DFT-PBE predicts that As3In6NP2 (P31m) (remark: doubtful) has an elastic constant C44 of 23.18 GPa, a Poisson's ratio (Hill average) of 0.305, a Vickers hardness (empirical estimate) of 3.980 GPa, a longitudinal speed of sound in a polycrystal of 4.207 km/s, a transverse speed of sound in a polycrystal of 2.230 km/s and an elastic Debye temperature of 251.0 K.
DFT-PBEsol gives cadmium thiogallate (CdGa2S4) (Fd-3m) (-1.2% [001] uniaxial strain) an energy relative to the unstrained cell of 0.340 meV/atom and a uniaxial stress, positive in tension of -0.417 GPa.
PET-OMat-S (machine-learned potential) gives MoTa3Te8 (P-6m2) (remark: doubtful: it includes the strain energy of another functional's geometry) a formation energy of -0.32 eV per atom.
TPSS gives CoGe2 (Cmce) (at 8 GPa) a density of states within about 0.4 eV of the Fermi level of 0.367 states/eV per atom.
BLYP predicts that AlB2Sb3 (P3m1) has a density of states within about 0.4 eV of the Fermi level of 0.051 states/eV per atom.
DFT (r2SCAN) predicts that ordered Ge1.5Si1.5N4 (Cc) has a calculated smallest direct gap of 3.658 eV.
DFT-PBEsol predicts that NZr2 (P42/mnm) has a lattice constant a of 5.361 Å, a lattice constant c of 3.270 Å, a density of 6.943 g/cm³ and a mean distance to the nearest neighbour of 2.246 Å.
DFT-PBE predicts that a free-standing 2D crystal of In2Se4Sn (remark: doubtful) has a work function of 5.07 eV.
GFN1-xTB (tight binding) gives ordered Sn0.1Si0.4Ge0.5 (R3m) (-1% (11-20) biaxial strain) (remark: doubtful: the k-mesh, or the interpolation on it, may be too coarse) a density of states within about 0.2 eV of the Fermi level of 0.065 states/eV per atom.
rev-vdW-DF2 gives O8Sn7Zn (Cm) (-2% [100] uniaxial strain) a lattice constant a of 5.118 Å, a lattice constant b of 4.529 Å, a lattice constant c of 23.44 Å, a density of 6.293 g/cm³, a mean distance to the nearest neighbour of 2.138 Å and a shortest distance from Sn to its first shell of neighbours of 2.139 Å.
DFT (LDA) predicts that Th2Cu (I4/mcm) has a density of states within about 0.2 eV of the Fermi level of 1.158 states/eV per atom.
DFT-PBE gives AgSbSeTe (P3m1) a lowest optical phonon at the zone centre (negative if imaginary) of 41.84 cm⁻¹.
DFT-PBEsol gives La4O9Y2 (C2/m) (at 10 GPa) a volume of 14.0 Å³ per atom.
SevenNet-0 (machine-learned potential) predicts that SnZn4O5 (R3m) has a volume of 13.5 Å³ per atom.
Measurements on Ge0.875Sn0.125 (alloy, Fd-3m) find a band gap of 0.46 eV (film, 295 K, photoluminescence peak). DFT (LDA) predicts that ordered Ge0.875Sn0.125 (P3m1) ((0001) biaxial strain, ε∥ = +3%, ε⊥ = 0) has a calculated band gap of 0.00 eV.
GFN1-xTB (tight binding) predicts that hexagonal-diamond germanium (P63/mmc) (-0.5% [11-20] uniaxial strain) has a lowest optical phonon at the zone centre (negative if imaginary) of 48.85 cm⁻¹.